First-principles data

Calculations on CuCrS2 in R-3m with GGA-PBEsol yield a lattice parameter a of 3.467 Å, a c-axis length of 20.29 Å, a mass density of 4.239 g cm⁻³, an average nearest-neighbor distance of 2.183 Å, a shortest S–neighbor distance in the first coordination shell of 2.123 Å and a longest S bond length in the first coordination shell of 2.364 Å. Experimentally, it has a = 3.482, c = 18.686 Å (rhombohedral).
Calculations on C2VZr in No. 166 with GGA-PBE yield a lattice parameter a of 3.144 Å, a c-axis length of 15.34 Å, a mass density of 6.306 g cm⁻³, an average nearest-neighbor distance of 2.184 Å, a shortest C–neighbor distance in the first coordination shell of 2.145 Å and a longest C bond length in the first coordination shell of 2.300 Å.
With GGA-PBE, we obtain for GaIn3P4 in No. 115 (biaxial ε∥ = +1.6%, (001) plane) a lattice parameter a of 4.194 Å, a c-axis length of 11.54 Å, a mass density of 4.403 g cm⁻³, an average nearest-neighbor distance of 2.530 Å, a shortest P–neighbor distance in the first coordination shell of 2.454 Å and a longest P bond length in the first coordination shell of 2.580 Å.
Calculations on MnP-type vanadium monosulfide with GGA-PBE yield a lattice parameter a of 5.836 Å, a lattice parameter b of 3.209 Å, a c-axis length of 5.796 Å, a mass density of 5.079 g cm⁻³ and an average nearest-neighbor distance of 2.329 Å. Experiment gives VS (Pnma) a = 5.854, b = 3.31, c = 5.825 Å (diffraction, on the paper's own axes). Experiment gives VS (phase not stated) a density of 4.89 g/cm³ (specific gravity).
With GGA-PBE, we obtain for C3PbSi2 in No. 44 a lattice parameter a of 3.278 Å, a lattice parameter b of 9.913 Å, a c-axis length of 4.707 Å, a mass density of 6.503 g cm⁻³, an average nearest-neighbor distance of 1.950 Å and a shortest C–neighbor distance in the first coordination shell of 1.883 Å.
Calculations on MgO4Zn3 in No. 156 (biaxial ε∥ = +1.2%, (0001) plane) with GGA-PBEsol yield a lattice parameter a of 3.290 Å, a c-axis length of 20.46 Å, a mass density of 4.925 g cm⁻³, an average nearest-neighbor distance of 1.982 Å, a shortest O–neighbor distance in the first coordination shell of 1.973 Å and a longest O bond length in the first coordination shell of 1.995 Å.
Calculations on D023 zirconium trialuminide with r2SCAN meta-GGA yield a lattice parameter a of 3.997 Å, a c-axis length of 17.22 Å, a mass density of 4.155 g cm⁻³, an average nearest-neighbor distance of 2.828 Å, a shortest Al–neighbor distance in the first coordination shell of 2.827 Å and a longest Al bond length in the first coordination shell of 3.017 Å. In experiments on ZrAl3 (I4/mmm), a = 4.007, c = 17.286 Å (D0_23) and the density is 4.1 g/cm³ (tetragonal).
Calculations on MgO3Zn2 in No. 36 (biaxial ε∥ = -3%, (001) plane) with GGA-PBEsol yield a lattice parameter a of 3.164 Å, a lattice parameter b of 16.33 Å, a c-axis length of 5.338 Å, a mass density of 4.891 g cm⁻³, an average nearest-neighbor distance of 1.948 Å and a shortest Zn–neighbor distance in the first coordination shell of 1.955 Å.
With r2SCAN meta-GGA, we obtain for Co6Ge3Si3Zr in No. 187 (biaxial ε∥ = +1.6%, (0001) plane) a lattice parameter a of 5.023 Å, a c-axis length of 7.536 Å, a mass density of 7.532 g cm⁻³, an average nearest-neighbor distance of 2.374 Å, a shortest Ge–neighbor distance in the first coordination shell of 2.353 Å and a longest Ge bond length in the first coordination shell of 2.417 Å.
Calculations on La2MnCoSi2 in P-4m2 with GGA-PBEsol yield a lattice parameter a of 4.059 Å, a c-axis length of 7.025 Å, a mass density of 6.424 g cm⁻³, an average nearest-neighbor distance of 2.545 Å, a shortest Si–neighbor distance in the first coordination shell of 2.319 Å and a longest Si bond length in the first coordination shell of 2.319 Å.
With GGA-PBEsol, we obtain for Si8Ti3V in No. 21 a lattice parameter a of 8.108 Å, a lattice parameter b of 8.443 Å, a c-axis length of 4.710 Å, a mass density of 4.318 g cm⁻³, an average nearest-neighbor distance of 2.494 Å and a shortest Ti–neighbor distance in the first coordination shell of 2.511 Å.
With GGA-PBE, we obtain for HZO (HfZrO4) in No. 115 (+1.6% axial strain in the [001] direction) a lattice parameter a of 3.600 Å, a c-axis length of 5.339 Å, a mass density of 8.008 g cm⁻³, an average nearest-neighbor distance of 2.066 Å, a shortest Hf–neighbor distance in the first coordination shell of 2.060 Å and a longest Hf bond length in the first coordination shell of 2.060 Å.
Calculations on ZrSiO4 in I41/amd (+1.5% uniaxial strain along [001]) with GGA-PBEsol yield a lattice parameter a of 6.587 Å, a c-axis length of 6.076 Å, a mass density of 4.619 g cm⁻³, an average nearest-neighbor distance of 1.718 Å, a shortest Zr–neighbor distance in the first coordination shell of 2.119 Å and a longest Zr bond length in the first coordination shell of 2.293 Å. Measurements on unstrained ZrSiO4 (zircon, I41/amd) find a = 6.616 Å (X-ray diffraction) and a density of 4.5 g/cm³ (approximate theoretical density).
Calculations on Ga2In2SSe3 in No. 156 (biaxial ε∥ = -1.2%, (0001) plane) with PBE+D3(BJ) yield a lattice parameter a of 3.804 Å, a c-axis length of 16.38 Å, a mass density of 5.161 g cm⁻³, an average nearest-neighbor distance of 2.525 Å, a shortest S–neighbor distance in the first coordination shell of 2.408 Å and a longest S bond length in the first coordination shell of 2.408 Å.
Calculations on LaSc in No. 123 (biaxial ε∥ = +1%, (001) plane) with GGA-PBEsol yield a lattice parameter a of 3.654 Å, a c-axis length of 4.316 Å, a mass density of 5.297 g cm⁻³, an average nearest-neighbor distance of 3.367 Å, a shortest La–neighbor distance in the first coordination shell of 3.367 Å and a longest La bond length in the first coordination shell of 3.654 Å.
Calculations on As3SbTa5 in No. 8 (biaxial ε∥ = +2%, (001) plane) with GGA-PBEsol yield a lattice parameter a of 14.24 Å, a lattice parameter b of 3.473 Å, a c-axis length of 9.717 Å, a mass density of 12.13 g cm⁻³, an average nearest-neighbor distance of 2.674 Å and a shortest As–neighbor distance in the first coordination shell of 2.620 Å.
With GGA-PBE, we obtain for tetragonal lead titanate a lattice parameter a of 3.842 Å, a c-axis length of 4.761 Å, a mass density of 7.162 g cm⁻³, an average nearest-neighbor distance of 1.993 Å, a shortest Ti–neighbor distance in the first coordination shell of 1.747 Å and a longest Ti bond length in the first coordination shell of 1.747 Å. In the lab, PbTiO3 (P4mm) shows a = 3.905, c = 4.156 Å (298 K, diffraction) and a density of 7.82 g/cm³ (macedonite, tetragonal perovskite).
Calculations on Ag2CuSn in P3m1 (at 8 GPa) with r2SCAN meta-GGA yield a lattice parameter a of 2.980 Å, a c-axis length of 26.27 Å, a mass density of 9.811 g cm⁻³ and an average nearest-neighbor distance of 2.695 Å.
With r2SCAN meta-GGA, we obtain for MgSSe3Zn3 in No. 6 (biaxial ε∥ = -1%, (001) plane) a lattice parameter a of 7.940 Å, a lattice parameter b of 3.967 Å, a c-axis length of 11.45 Å, a mass density of 4.507 g cm⁻³, an average nearest-neighbor distance of 2.420 Å and a shortest S–neighbor distance in the first coordination shell of 2.348 Å.
Calculations on hafnium titanate (HfTiO4) in No. 59 (at a pressure of 15 GPa) with GGA-PBE yield a lattice parameter a of 3.425 Å, a lattice parameter b of 3.455 Å, a c-axis length of 10.04 Å, a mass density of 8.118 g cm⁻³, an average nearest-neighbor distance of 1.974 Å and a shortest Ti–neighbor distance in the first coordination shell of 1.937 Å. As measured, HfTiO4 (Pbcn) at ambient pressure has a density of 7.21 g/cm³.
Calculations on CSi3 in No. 160 with GGA-PBEsol (remark: doubtful: the k-mesh, or the interpolation on it, may be too coarse) yield a lattice parameter a of 3.291 Å, a mass density of 2.831 g cm⁻³, an average nearest-neighbor distance of 2.011 Å, a shortest C–neighbor distance in the first coordination shell of 1.904 Å and a longest C bond length in the first coordination shell of 1.979 Å.
Calculations on AlIn3N6Sc2 in No. 38 with r2SCAN meta-GGA yield a lattice parameter a of 4.546 Å, a lattice parameter b of 4.566 Å, a c-axis length of 13.49 Å, a mass density of 6.469 g cm⁻³ and an average nearest-neighbor distance of 2.174 Å.
Calculations on CuTi in No. 38 with r2SCAN meta-GGA yield a lattice parameter a of 4.423 Å, a lattice parameter b of 2.748 Å, a c-axis length of 14.13 Å, a mass density of 6.461 g cm⁻³, an average nearest-neighbor distance of 2.614 Å and a shortest Cu–neighbor distance in the first coordination shell of 2.521 Å. In experiments on CuTi (amorphous), the density is 6.25 g/cm³.
With GGA-PBE, we obtain for TiNbO4 in I-4m2 (+0.8% biaxial strain in the (001) plane) a lattice parameter a of 3.957 Å, a c-axis length of 9.669 Å, a mass density of 4.493 g cm⁻³, an average nearest-neighbor distance of 2.017 Å, a shortest Nb–neighbor distance in the first coordination shell of 2.015 Å and a longest Nb bond length in the first coordination shell of 2.018 Å.